Calculated properties

1. Ag3CuNi2Sn2 (space group P-4m2), +0.8% biaxial strain in the (001) plane: PBEsol density of states within about 0.2 eV of the Fermi level 0.434 states/eV per atom, energy relative to the unstrained cell 0.740 meV/atom, mean in-plane stress, positive in tension 0.439 GPa
2. hcp Co (space group No. 194): PW91 density of states within about 0.2 eV of the Fermi level 0.833 states/eV per atom, mean Fermi velocity 3.803 10⁵ m/s, spin polarisation near the Fermi level -60.76 %, largest spin moment on one atom 1.627 μB [experiment: ordered moment = 1.71 μB (powder, for Co)]
3. Ge5Hf2Si3 (space group No. 119): PBEsol density of states within about 0.2 eV of the Fermi level 0.429 states/eV per atom
4. MnPb2Sr (space group No. 139): r2SCAN (remark: not the ground state) density of states within about 0.2 eV of the Fermi level 0.451 states/eV per atom, spin polarisation near the Fermi level 27.66 %, largest spin moment on one atom 4.177 μB
5. Cl6TaZr (space group No. 225): PBEsol density of states within about 0.2 eV of the Fermi level 0.523 states/eV per atom
6. 3R-NbS2 (space group No. 160): LDA (VWN) density of states within about 0.2 eV of the Fermi level 0.858 states/eV per atom, mean Fermi velocity 2.555 10⁵ m/s
7. IrPtW2 (space group No. 25), -2.25% biaxial strain parallel to (100), zero out-of-plane strain: PBEsol density of states within about 0.2 eV of the Fermi level 0.459 states/eV per atom, mean Fermi velocity 5.445 10⁵ m/s, energy relative to the unstrained cell 42.95 meV/atom, mean in-plane stress, positive in tension -21.68 GPa
8. tetragonal Si2Sr, uniaxial [001] strain of +1.2%: PBEsol density of states within about 0.2 eV of the Fermi level 0.288 states/eV per atom, energy relative to the unstrained cell 1.302 meV/atom, uniaxial stress, positive in tension 1.627 GPa